Simulation summary

PBEsol+D3 predicts that AuCu<sub>2</sub>SbS<sub>4</sub> in I-42m, #121 (+2% strain along the [001] axis, no transverse cell relaxation) has a DOS near E<sub>F</sub> (about ±0.2 eV) of 0.190 states/eV per atom.
MACE-MPA-0 (machine-learned potential) gives Hf<sub>4</sub>CO<sub>3</sub> in P4/mmm, #123 (remark: without LO-TO splitting) a maximum zone-center phonon frequency (no LO-TO splitting) of 447 1/cm.
PBEsol gives AlB<sub>2</sub>PAs<sub>2</sub> in Imm2, #44 (P = 15 GPa) a volume of 14.1 A^3/atom.
MACE-MPA-0 (machine-learned potential) predicts that Ca<sub>2</sub>PtO<sub>4</sub> in Pbam, #55 has a volume of 12.9 A^3/atom.
PBEsol predicts that MnNi<sub>2</sub>Pt<sub>9</sub> in P-3m1, #164 has a bulk modulus B of 262 GPa.
SevenNet-l3i5 (machine-learned potential) gives CaRhSi<sub>5</sub> in P4/mmm, #123 a formation energy per atom of -0.18 eV per atom.
rSCAN predicts that YTi<sub>2</sub>AlC in P4/mmm, #123 (remark: doubtful: it includes the strain energy of another functional's geometry) has a mixing energy relative to Y<sub>3</sub>AlC and Ti<sub>3</sub>AlC in the Pm-3m structure of 161.6 meV atom⁻¹.
SevenNet-l3i5 (machine-learned potential) predicts that MgPtIn in I4mm, #107 has a volume of 18.3 A^3/atom.
LDA gives CuPtAg4 in C2/m a lowest q = 0 optical phonon frequency ν<sub>opt</sub> (minus sign if imaginary) of 67.42 1/cm.
PET-OMat-S (machine-learned potential) predicts that In<sub>4</sub>BN<sub>2</sub>Sb<sub>3</sub> in R3m, #160 has a formation energy per atom of 0.15 eV per atom.
RPA@r²SCAN gives ordered K<sub>0.5</sub>Li<sub>0.5</sub>BO<sub>2</sub> in I-4, #82 (remark: doubtful: the cell and its end members may not have kept one structure) a mixing energy relative to KBO<sub>2</sub> and LiBO<sub>2</sub> in the I-42d structure of 171.6 meV atom⁻¹.
Measurements on CdCl2 (R-3m) find a band gap of 6.4 eV (single crystal, near-normal-incidence reflectance). rev-vdW-DF2 predicts that CdCl<sub>2</sub> (cadmium chloride) in P-3m1, #164 has a computed lowest direct band-gap energy E<sub>dir</sub> of 3.417 eV.
PBEsol predicts that Zr2MoAg in P4/mmm has an elastic stiffness constant C<sub>13</sub> of 106.3 GPa, an elastic stiffness constant C<sub>33</sub> of 148.3 GPa, an elastic stiffness constant C<sub>44</sub> of 31.47 GPa, a ν<sub>VRH</sub> of 0.380, a longitudinal sound velocity v<sub>l</sub> (polycrystalline) of 4.585 km s⁻¹ and a shear sound speed (polycrystalline) of 2.015 km s⁻¹.
LAK predicts that TiW<sub>2</sub> in Cmme, #67 has a volume of 16.6 A^3/atom.
PBEsol+D3(BJ) gives ordered K<sub>0.25</sub>Rb<sub>0.75</sub>SrBi in I4mm, #107 (remark: doubtful: it includes the strain energy of another functional's geometry) a formation energy per atom of -0.66 eV per atom.
PET-OMat-S (machine-learned potential) predicts that ordered Cs<sub>0.5</sub>K<sub>0.5</sub>HS in Pm, #6 (remark: without LO-TO splitting) has a maximum zone-center phonon frequency (no LO-TO splitting) of 2599 1/cm.